MgTl2As2 (#166) (using the MgAl2As2 cell parameters) was studied in PBE, where its DOS within ~0.2 eV of EF equals 0.204 states/eV per atom.
PdNiGe2 (#11) was studied in vdW-DF-cx, where its E_f equals -0.33 eV/atom.
Within optB88-vdW, Ge2Si (I4/mmm) is found to have an E_f of 0.53 eV/atom.
Within PET-OMat-S (machine-learned potential), Cd3Hg3Zn2Se8 (Cmm2) (+0.8% biaxial strain in the (001) plane) is found to have an energy relative to the unstrained structure of 0.514 meV per atom and a ⟨σ∥⟩ (tension positive) of 0.366 GPa.
TaW3Si8 (Immm) was studied in BLYP (remark: doubtful: the average over energy may be far from the value at the Fermi level itself, and can even change the other way), where its DOS within ~0.4 eV of EF equals 0.235 states/eV per atom.
GeSb (Fm-3m) was studied in r²SCAN (remark: doubtful: it includes the strain energy of another functional's geometry), where its E_f equals 0.21 eV/atom.
Mn2Fe2PtNi5 (#99) (uniaxial strain ε = -1% along [001]) was studied in r2SCAN+rVV10, where its cell volume per atom equals 11.9 A^3/atom.
Within PBE, AlSc2N3 (#71) (at 6 GPa) is found to have an a of 3.059 Å, a lattice parameter b of 4.420 Å, a lattice constant c of 9.158 Å, a theoretical density of 4.262 g cm⁻³, a mean nearest-neighbor separation of 2.124 Å and an average nearest-neighbor distance at the 6-coordinate Al site of 2.128 Å.
Within LDA, PbSnSSe (#25) (remark: doubtful) is found to have a cell volume per atom of 25.1 A^3/atom.
BaSrZr2O6 (#160) was studied in rigid-ion Morse (force field) (remark: doubtful), where its lowest q = 0 optical phonon frequency ν_opt (minus sign if imaginary) equals -68.05 1/cm.
Within LDA, CuAu-ordered InGaP2 (#115) is found to have a GH of 41.94 GPa, an aggregate Young's modulus Y (VRH) of 107.4 GPa, a C11 of 144.9 GPa, a C12 of 35.53 GPa and a C13 of 62.57 GPa.
Within PBEsol, La2Se2HI (#25) is found to have a maximum distance from La to its first-shell neighbors of 2.401 Å.
LaGe (Pnma) was studied in PBEsol, where its cell volume per atom equals 25.9 A^3/atom. In the lab, LaGe (Cmcm) shows a volume of 26.46 Å³/atom (diffraction).
wurtzite ZnSe (P63mc) was studied in PBEsol (remark: doubtful), where its static εr equals 10.0. In experiments on ZnSe (F-43m), the static permittivity is 9.1 (clamped).
Within LDA, TiMo3S4Se4 (Pmm2) (+1% biaxial strain in the (010) plane) is found to have a calculated band gap of 0.00 eV.
La2TiCoO6 (#225) (at 16 GPa) was studied in r²SCAN, where its cell volume per atom equals 10.9 A^3/atom.
Within PBE, Cu2Sb-type MnAlGe (P4/nmm) is found to have a magnetic moment per atom of 0.63 μB/atom. Measurements on it find a net moment of 0.567 μB/atom (extrapolated to 0 K, by magnetisation measurements, on a single crystal).
Ba2AgInO4 (#123) was studied in PBE, where its calculated band gap equals 1.20 eV.
Hg2BiCl (R3m) (at 1 GPa) was studied in PBE, where its dilatation ΔV/V equals -5.247 %.
Within PBE+D4, ZnSiN2 (R3m) (remark: without LO-TO splitting) is found to have a maximum zone-center phonon frequency (no LO-TO splitting) of 1006 1/cm.
Within GW (G₀W₀@PBE), argutite (GeO2) ((001) in-plane biaxial strain of -1.2%) is found to have a calculated band gap of 3.80 eV. As measured, unstrained GeO2 (rutile, P42/mnm) has a band gap of 4.68 eV.
Within r²SCAN, Li6CuZn (#187) is found to have an E_f of -0.01 eV/atom.
GaAlP2 (Pmn21) (+3% biaxial strain in the (001) plane) was studied in PBEsol (remark: doubtful), where its average electronic part of the relative permittivity equals 9.622 and its direction-averaged n(0) equals 3.102.
Within PBEsol, RbCuMnS2 (#119) (under biaxial strain of -4.5% in the (001) plane, other dimensions fixed) is found to have a magnetic moment per atom of 1.00 μB/atom.